[SevenNet-l3i5 (machine-learned potential)] hexagonal SnCr₃Ge₂ [No. 191]: volume = 16.2 Å³/atom
[CHGNet 0.3.0 (machine-learned potential)] cubic Ga₃AlPt₄Ge₄ [No. 215], uniaxial strain ∥ [001]: -2%: volume = 18.2 Å³/atom
[r2SCAN+rVV10] tetragonal Sn₂SrBaN₄ [No. 82]: volume = 17.5 Å³/atom
[HSE06 hybrid DFT] Pb4CdSTe4 [R-3m], at 4 GPa: volume = 29.3 Å³/atom
[EAM (force field)] tetragonal AlPd₃ [No. 140] (remark: doubtful): volume = 15.2 Å³/atom
[HSEsol] chalcopyrite CuGaSe2 [I-42d]: volume = 21.4 Å³/atom [measured: volume 21.76 Å³/atom (293 K, diffraction)]
[DFT (PBEsol)] GdSc4 [I4/mmm]: volume = 24.8 Å³/atom
[HSE06+D3] cubic GeF₄ [No. 217] (remark: doubtful: two programs disagree under rVV10): volume = 16.4 Å³/atom [measured: volume 16.50 Å³/atom (diffraction)]
[DFT-LDA] trigonal TiSb₂O₆F₂ [No. 147]: volume = 14.4 Å³/atom
[r2SCAN meta-GGA] rhombohedral AuPdO₂ [No. 166]: volume = 14.4 Å³/atom
[r2SCAN+D3(BJ)] trigonal Pt₃Se₄Te₂ [No. 156], uniaxial strain ∥ [11-20]: -0.8%: volume = 21.9 Å³/atom
[DFT (PBEsol)] CsAuO [Cmcm]: volume = 29.7 Å³/atom [measured: CsAuO (I4/mmm): volume 26.54 Å³/atom (diffraction)]
[PET-MAD-S 1.6 (machine-learned potential)] orthorhombic ZrSiC₂ [No. 31]: volume = 11.9 Å³/atom
[DFT (PBEsol)] γ-Ge₃N₄, uniaxial strain ∥ [111]: +3%: volume = 10.2 Å³/atom
[PET-OMAD-S (machine-learned potential)] rhombohedral Al₂ZrB₆ [No. 166]: volume = 9.2 Å³/atom
[MACE-MPA-0 (machine-learned potential)] trigonal Sn₂Pb₄SeTe₅ [No. 156]: volume = 33.7 Å³/atom
[optB88-vdW] orthorhombic CaO₃ [No. 41]: volume = 12.3 Å³/atom
[TM] tetragonal MoLaN₂ [No. 123]: volume = 14.2 Å³/atom
[vdW-DF-cx] tetragonal ScSbTe [No. 129]: volume = 26.1 Å³/atom
[r2SCAN meta-GGA] rhombohedral BiLa₆S₁₂ [No. 148]: volume = 27.7 Å³/atom
[DFT (PBEsol)] Ti2HfC3 [Immm]: volume = 10.7 Å³/atom
[DFT (PBEsol)] Pb6SnS7 [R-3m]: volume = 25.4 Å³/atom
[DFT (PBEsol)] Zr2InAl [P4/mmm], +1% biaxial strain in the (100) plane: volume = 20.2 Å³/atom
[r2SCAN-L] tetragonal Rh₂NbMo₅ [No. 115]: volume = 15.7 Å³/atom
[DFT (PBEsol)] La2BiO2 [I4/mmm], -0.8% biaxial strain in the (001) plane: volume = 22.7 Å³/atom
[r2SCAN meta-GGA] CoRhAg2Te8 [C2/m]: volume = 26.5 Å³/atom
[r2SCAN+rVV10] Ti2Mo2Se5Te3 [P3m1]: volume = 23.4 Å³/atom
[HSE06 hybrid DFT] tetragonal ScBaSi [No. 129]: volume = 29.1 Å³/atom
[r2SCAN meta-GGA] orthorhombic VK₂Cl₃F [No. 71] (remark: not the ground state): volume = 23.4 Å³/atom
[r2SCAN+SOC] Zr4CN [I-4m2]: volume = 16.9 Å³/atom
[DFT-LDA] NiAs-type NbS: volume = 15.1 Å³/atom [measured: volume 15.42 Å³/atom (diffraction)]
[DFT-LDA] trigonal SnGe₃C₂ [No. 156]: volume = 16.7 Å³/atom